Computed values

## trigonal HfSiC$_{2}$ (space group P3m1), +0.8% (0001) biaxial strain
revPBE results
effective mass of electrons: 0.36 m_0

## rock salt PbS, -1.5% (111) biaxial strain
WC results
remark: doubtful: the gap is so narrow that the bands may be crossed or inverted
calculated smallest direct gap: 0.244 eV
measured: unstrained PbS (rocksalt, Fm-3m): smallest direct gap = 0.41 eV (300 K, direct)

## wurtzite GaP (space group P63mc)
AM05 results
calculated smallest direct gap: 1.292 eV
measured: GaP (P63mc): band gap = 2.19 eV (nanostructure, film, 10 K, photoluminescence excitation)

## AgInTe$_{2}$ chalcopyrite
DFT (PBE) results
ΔE$_{f}$: -0.28 eV/atom
measured: formation enthalpy = -115 kJ/mol (at 298 K, by electromotive force measurements)

## rhombohedral ZnGeN$_{2}$ (space group R$\bar{3}$m)
DFT-LDA results
remark: doubtful
static dielectric constant κ: 52.5

## cubic CdF$_{2}$, +2.4% (001) biaxial strain
r2SCAN meta-GGA results
elastic strain energy: 8.601 meV atom⁻¹
mean in-plane stress (negative in compression): 4.715 GPa

## cubic BN (space group F$\bar{4}$3m), +3% (110) biaxial strain
PBE+D3 results
orientationally averaged effective hole mass (harmonic average): 0.550 m_0
elastic strain energy: 31.01 meV atom⁻¹
mean in-plane stress (negative in compression): 26.91 GPa

## tetragonal WP (space group I4$_{1}$md)
PET-OMAD-S (machine-learned potential) results
mean atomic volume: 14.3 Å^3/atom
measured: WP (Pnma): volume = 14.39 Å³/atom (diffraction)

## NaCl-type HfB
WC results
mean atomic volume: 13.8 Å^3/atom

## trigonal LuYO$_{3}$ (space group P3m1)
DFT (PBE) results
mean atomic volume: 13.4 Å^3/atom

## hexagonal CdCuP (space group P6$_{3}$/mmc)
PET-OMat-S (machine-learned potential) results
ΔE$_{f}$: 0.03 eV/atom

## tetragonal GaAlN$_{2}$ (space group P4/mmm), ε_[110] = +0.75%, uniaxial
PET-OMat-S (machine-learned potential) results
elastic strain energy: 0.386 meV atom⁻¹
applied uniaxial stress (σ > 0 for tension): 1.797 GPa

## fluorite-type SrCl$_{2}$ (space group Fm$\bar{3}$m), +2% (001) biaxial strain
PET-OMat-S (machine-learned potential) results
lowest zone-center optical phonon frequency (negative if imaginary): 115.8 1/cm

## monoclinic NbSb$_{2}$ (space group C2/m)
DFT (PBEsol) results
remark: without LO-TO splitting
highest optical phonon frequency at Γ: 253 1/cm

## antifluorite Be$_{2}$C, ε_[111] = +1.6%, uniaxial
DFT (PBEsol) results
a: 4.328 angstrom
theoretical density: 2.462 g/cm³
average nearest-neighbor distance: 1.866 angstrom
shortest bond length from C to its first coordination sphere: 1.866 angstrom
longest C–X distance (X = first-shell neighbor): 1.899 angstrom
mean strain normal to the load axis: -0.187 %
measured: unstrained Be2C (Fm-3m): density = 2.4 g/cm³; unstrained Be2C (fluorite type, Fm-3m): a = 4.342 Å

## CdHgSe2 (space group R3m)
PET-OMAD-S (machine-learned potential) results
G$_{VRH}$: 14.58 GPa
E$_{Hill}$: 39.93 GPa
elastic modulus C$_{11}$: 75.74 GPa
elastic modulus C$_{12}$: 41.02 GPa
elastic modulus C$_{13}$: 36.07 GPa
elastic modulus C$_{33}$: 79.36 GPa

## rhombohedral LiPF$_{6}$ (space group R$\bar{3}$)
PET-OMAD-S (machine-learned potential) results
incompressibility: 18 GPa

## hcp Re (space group P6$_{3}$/mmc), -1.2% (0001) biaxial strain
r2SCAN meta-GGA results
remark: without LO-TO splitting
highest optical phonon frequency at Γ: 123 1/cm

## trigonal AgAu (space group P3m1)
PW91 results
remark: doubtful
Fermi velocity averaged over the Fermi surface: 12.96 10⁵ m/s

## tetragonal Ti$_{2}$CuAl (space group P4/mmm)
PET-OMat-S (machine-learned potential) results
mean atomic volume: 15.3 Å^3/atom

## body-centered cubic Mo, ε_[111] = +3%, uniaxial
DFT (PBEsol) results
product of resistivity and electron mean free path in the ab plane: 5.988 10⁻¹⁶ Ω m²
c-axis resistivity–mean free path product: 5.875 10⁻¹⁶ Ω m²
elastic strain energy: 11.09 meV atom⁻¹
applied uniaxial stress (σ > 0 for tension): 7.137 GPa

## PbSb2O6-type SrSb$_{2}$O$_{6}$
DFT (PBE) results
lowest zone-center optical phonon frequency (negative if imaginary): 118.4 1/cm

## tetragonal NiCuAl$_{2}$ (space group P4/mmm)
DFT (PBEsol) results
mean atomic volume: 12.3 Å^3/atom

## LaYO3 (space group P3m1), at 6 GPa
DFT-LDA results
remark: doubtful
orientationally averaged effective hole mass (harmonic average): 1.111 m_0